Experiment gives Cu2As (P4/nmm) a volume of 14.21 Å³/atom (diffraction). According to DFT-PBEsol, Cu₂As (P4/nmm, tetragonal) has an atomic volume of 14 Å^3/atom.
According to PET-MAD-S 1.6 (machine-learned potential), a neutral vacancy on the Al sublattice in In₂AlP₂Sb (P-3m1, trigonal) (24-atom cell, μi = μi(pure element)) has a defect formation energy of 2.1 eV.
According to DFT (r2SCAN), P at the S position in ZrSSe (P6₃mc, hexagonal) (on 1 of 8 sublattice sites) (remark: doubtful) has a DOS within ~0.4 eV of EF of 0.256 states/eV per atom.
According to DFT-PBE, calcium diazenide (I4/mmm, tetragonal) has an atomic volume of 13 Å^3/atom.
At the DFT-PBE level, the (11-20) surface of LuY2Ni3Sb3 (P3m1) (9.0 Å film) shows a surface formation energy of 1.3 J/m^2.
As measured, CaF2 (Fm-3m) has a = 5.463 Å (fluorite). At the DFT-PBEsol level, CaF2 (Fm-3m) shows an a of 5.399 angstrom.
According to PET-OMat-S (machine-learned potential), Cl at the B position (site 1 of 3) in omega-tungsten diboride (on 1 of 32 sublattice sites) has a ΔE_sub of 5.9 eV.
At the DFT-PBEsol level, the (100) surface of TiWO5 (Pmn21) (9.4 Å film) shows an electron affinity of 5.5 eV.
At the DFT-PBEsol level, CsRbO₂ (Imm2, orthorhombic) shows a polycrystalline transverse sound velocity of 1.096 km/s and an elastic-constant Debye temperature TD of 129.0 K.
According to BLYP, the (110) surface of Fe₂CoNi (P4/mmm, tetragonal) (t_film = 8.1 Å) has a vacuum work function of 4.2 eV.
According to DFT-PBEsol, a neutral vacancy on the Sn sublattice in SnSi₄C₅ (P3m1, trigonal) (cell size N_atoms = 40) (remark: doubtful: the moment doesn't fit the electron count, so bands are partly filled on this k-mesh) has a total magnetic moment per cell of 1.127 μB and a maximum site-projected spin moment of 0.338 μB.
According to DFT-PBEsol, Ta₂NbC₃ (P-3m1, trigonal) has a DOS within ~0.2 eV of EF of 0.319 states/eV per atom.
At the DFT (r2SCAN) level, a neutral vacancy on the Cl sublattice in matlockite-type BaFCl (P4/nmm, tetragonal) (cell size N_atoms = 24) shows an average displacement of first-nearest-neighbor atoms away from the defect site of -0.008 angstrom and a maximum displacement of a host atom from its unrelaxed position of 0.021 angstrom.
According to DFT (LDA), the (100) surface of Cu₂NI (I-4m2, tetragonal) (t_film = 3.5 Å) has a vacuum work function of 5.3 eV.
According to HSE06@PBE, the (100) surface of SnGeO₄ (P-42₁m, tetragonal) (t_film = 6.9 Å) has an ionization energy of 9.3 eV.
At the GFN1-xTB (tight binding) level, SiSn (F-43m) shows an atomic volume of 27 Å^3/atom.
According to SevenNet-0 (machine-learned potential), LaB₂ (Fmmm, orthorhombic) has an atomic volume of 18 Å^3/atom.
According to RPBE, the (100) surface of FeNiB₂ (Pmn2₁, orthorhombic) (t_film = 9.2 Å) (remark: doubtful: it includes the strain energy of another functional's geometry) has a surface formation energy of 2.7 J/m^2.
In experiments on NiSi2 (Fm-3m), the volume is 13.17 Å³/atom (diffraction). At the PET-OMat-S (machine-learned potential) level, CaF2-type nickel disilicide shows an atomic volume of 13 Å^3/atom.
At the PBE+D3(BJ) level, a sheet of ReSTe (R3m) (4 layers) shows a DOS within ~0.2 eV of EF of 0.780 states/eV per atom.
At the DFT (r2SCAN) level, a neutral Si-on-Ni antisite in LaNiSi (I4₁md, tetragonal) (cell size N_atoms = 30) shows a DOS within ~0.4 eV of EF of 0.705 states/eV per atom.
At the DFT-PBE level, Zr at the Ta position in A15 Ta₃Sn (on 1 of 24 sublattice sites) shows an a of 5.334 angstrom, a mean distance between the dopant and its 14 nearest neighbours of 3.128 angstrom and a volume change per atom of 0.717 %.
In the lab, Ga2O3 (R-3c) shows a band gap of 5.1 eV (α, corundum). At the PBE0@PBE level, alpha-gallium oxide shows a calculated energy band gap of 5.2 eV.
According to PBEsol+D3, Ga3AlN3P (P3m1) has a DOS within ~0.4 eV of EF of 0.065 states/eV per atom.
At the DFT-PBEsol level, a neutral vacancy on the Ga sublattice in a sheet of gallium selenide (cell size N_atoms = 36) shows a vacuum work function of 5.7 eV.
According to DFT-PBE, Zn at the Al position in Ti₂AlC MAX phase (P6₃/mmc, hexagonal) (25% Zn substitution) has a DOS within ~0.4 eV of EF of 0.490 states/eV per atom.
At the DFT (r2SCAN) level, Au at the Cu position in NiCuAl₃ (P-3m1, trigonal) (on 1 of 6 sublattice sites) shows a DOS within ~0.4 eV of EF of 0.192 states/eV per atom.
According to HSEsol, the (100) surface of RbCuTe (P4/nmm) (7.1 Å film) has an ionization energy of 3.7 eV.
At the PBE+D3(BJ) level, a sheet of TaMoSe4 (Cm) (1 layer) shows an average nearest-neighbour interatomic distance of 2.558 angstrom, a geometric thickness (center to center of the outermost atoms) of 3.364 angstrom, an a of 3.366 angstrom and a unit cell dimension b of 5.843 angstrom.
At the DFT-PBE level, the (100) surface of LaYV2O8 (I-4m2) (10.9 Å film) (remark: doubtful: it includes the strain energy of another functional's geometry) shows a surface formation energy of 0.4 J/m^2.
According to DFT-PBEsol, Mo at the W position (site 2 of 2) in MgZnW₂O₈ (P2, monoclinic) (on 1 of 4 sublattice sites) (remark: doubtful) has a ΔE_sub of 0.7 eV.
At the PET-MAD-S 1.6 (machine-learned potential) level, Sc3AlN4 (Pm-3m) shows a K0 of 214 GPa.